Task: estimate the r²SCAN+rVV10 result for SrTiO3 (space group R3m).
Answer: calculated smallest direct gap 2.639 eV
In experiments on SrTiO3 (cubic perovskite, Pm-3m), the smallest direct gap is 3.75 eV.

Task: estimate the DFT (PBEsol) result for InGa2N3 (space group Cm) (remark: doubtful).
Answer: orientationally averaged effective hole mass (harmonic average) 0.231 m_0

Q: What does DFT (PBE) give for KGaSe2 (space group I-42d)?
A: The calculated smallest direct gap is 1.644 eV.

Task: estimate the DFT (PBE) result for stannite Cu2HgSiTe4 (space group I-42m) (uniaxial [110] strain of -0.75%) (remark: doubtful).
Answer: uniaxial stress (tension positive) -0.375 GPa

Q: What does DFT (PBEsol) give for SnPtS2Se2 (space group Imm2) (remark: doubtful: it includes the strain energy of another functional's geometry)?
A: The formation energy is -0.39 eV/atom.

Q: What does HSE06@PBE give for InGaP2 (space group P3m1) (uniaxial [0001] strain of +2%)?
A: The calculated band gap is 1.37 eV.
As measured, unstrained Ga0.5In0.5P (alloy, F-43m) has a band gap of 1.9 eV (298 K, direct, random alloy (disordered Ga/In)).

Task: estimate the DFT (PBE) result for Fe3CoPt4Ni4 (space group Pmm2).
Answer: lattice parameter a 3.725 angstrom, unit-cell edge length b 3.761 angstrom, c-axis lattice parameter 11.07 angstrom, ρ_calc 13.29 g/cm³, mean NN distance 2.572 angstrom and shortest Fe–neighbor distance in the first coordination shell 2.497 angstrom

Q: What does DFT (r2SCAN) give for InAlP2 (space group R3m) (-1% (0001) biaxial strain)?
A: The me* is 0.37 m_0.

Q: What does DFT (r2SCAN) give for LuBa2Cu3O6 (space group P4/mmm) (-2.4% biaxial strain in the (001) plane, other dimensions held) (remark: doubtful)?
A: The strain energy per atom is 19.72 meV/atom.

Q: What does PET-OMAD-S (machine-learned potential) give for lithium orthotellurate (space group R-3)?
A: The volume is 10.2 Å³ per atom.
Experimentally, it has a volume of 9.70 Å³/atom (diffraction).

Q: What does DFT (PBE) give for perovskite-type YRh3B (+3% (110) biaxial strain)?
A: The volume is 15.5 Å³ per atom.
When unstrained YRh3B (Pm-3m) is measured, the volume is 14.44 Å³/atom (diffraction).

Q: What does PET-OMat-S (machine-learned potential) give for Hg2SSe (space group R3m)?
A: The volume is 28.9 Å³ per atom.

Task: estimate the MACE-MPA-0 (machine-learned potential) result for Cd3ZnS4 (space group Cm) (uniaxial [100] strain of -2.4%).
Answer: strain energy per atom 2.263 meV/atom and uniaxial stress (tension positive) -1.209 GPa

Q: What does DFT (PBEsol) give for ScBiTi2O6 (space group R3)?
A: The calculated band gap is 0.00 eV.

Q: What does DFT (PBEsol) give for GaSc5N6 (space group Amm2)?
A: The me* is 0.47 m_0.

Q: What does PET-OMAD-S (machine-learned potential) give for rock-salt ZrN (space group Fm-3m) (remark: without LO-TO splitting)?
A: The highest Γ-point phonon frequency is 504 1/cm.